DFT results

Task: estimate the DFT (LDA) result for Hf3TiIn (Imm2) (+3% [100] uniaxial strain).
Answer: volume 20 Å³ per atom

Q: What does HSE06+D3(BJ) give for ZrSn2S5Se (P3m1)?
A: The volume is 22 Å³ per atom.

Task: estimate the PET-OMAD-S (machine-learned potential) result for ScGe2 (Cmcm) (+2.4% [001] uniaxial strain).
Answer: volume 18 Å³ per atom

Q: What does r²SCAN+D3(BJ) give for Ta2RuCu (Cmmm)?
A: The volume is 15 Å³ per atom.

Task: estimate the MACE-MPA-0 (machine-learned potential) result for Cu2CdSnSeS3 (Cm).
Answer: volume 23 Å³ per atom

Task: estimate the HISS result for SrRhP (P-6m2).
Answer: volume 21 Å³ per atom

Task: estimate the DFT (LDA) result for Sn8GeSi (I-4).
Answer: volume 30 Å³ per atom

Task: estimate the PET-MAD-S 1.6 (machine-learned potential) result for Ge (Cmcm).
Answer: volume 23 Å³ per atom
Experimentally, Ge (Fd-3m) has a volume of 22.64 Å³/atom (298 K, diffraction).

Q: What does DFT-PBEsol give for NbO (Pm-3m) ((110) in-plane biaxial strain of +1%)?
A: The volume is 12 Å³ per atom.
Measurements on unstrained NbO (Pm-3m) find a volume of 12.44 Å³/atom (diffraction).

Q: What does DFT-HSE06 give for Au6BSn2 (Fm-3m)?
A: The volume is 18 Å³ per atom.

Q: What does MACE-MPA-0 (machine-learned potential) give for MgBeZn2Te4 (R3m)?
A: The volume is 29 Å³ per atom.

Task: estimate the DFT (LDA) result for Zr2RuAl3 (R-3m).
Answer: volume 16 Å³ per atom

Task: estimate the vdW-DF-cx result for Lu2PdAg (P4/mmm).
Answer: volume 20 Å³ per atom

Task: estimate the Tersoff (force field) result for GeSi3 (Pmmn).
Answer: volume 21 Å³ per atom

Task: estimate the DFT-PBEsol result for A15 V3Ga ((001) in-plane biaxial strain of -1.5%).
Answer: volume 13 Å³ per atom

Q: What does r²SCAN+D3(BJ)-ATM give for Sr2AuO2Br (R-3m)?
A: The volume is 23 Å³ per atom.

Task: estimate the DFT-HSE06 result for CaScCu2Pb2 (P-3m1).
Answer: volume 22 Å³ per atom

Q: What does HISS give for rocksalt BP?
A: The volume is 10 Å³ per atom.
When BP (F-43m) is measured, the volume is 11.68 Å³/atom (diffraction).

Q: What does DFT (LDA) give for MgCdSnS3 (P3m1)?
A: The volume is 20 Å³ per atom.

Task: estimate the DFT (LDA) result for In3BN2SbP (Cm).
Answer: volume 18 Å³ per atom

Q: What does rev-vdW-DF2 give for InAl3N2As2 (P3m1)?
A: The volume is 18 Å³ per atom.

Q: What does PBEsol+D3(BJ) give for MgCdS2 (R3m) ((0001) in-plane biaxial strain of -1.5%)?
A: The volume is 23 Å³ per atom.

Q: What does PBEsol+D3(BJ) give for AlSiO3 (P-31m)?
A: The volume is 11 Å³ per atom.

Task: estimate the DFT-r2SCAN result for weberite-type La3TaO7 (Cmcm) (+1% [100] uniaxial strain).
Answer: volume 15 Å³ per atom